ZnTe in F-43m, +0.5% biaxial strain in the (001) plane by LAK => volume 30.2 Å³/atom; vs lab value: unstrained ZnTe (F-43m): volume = 28.22 Å³/atom (diffraction)
SiSn in P-6m2, +1.5% biaxial strain in the (0001) plane by GFN1-xTB (tight binding) => volume 27.7 Å³/atom
AuPd2In in P3m1 by PET-OMat-S (machine-learned potential) => formation energy -0.08 eV/atom
ScAlN2 in P3m1 by GGA-PBEsol => elastic constant C33 172.9 GPa, elastic constant C44 74.18 GPa, Poisson's ratio (Hill average) 0.330, longitudinal speed of sound in a polycrystal 8.504 km/s, transverse speed of sound in a polycrystal 4.288 km/s, elastic Debye temperature 621.4 K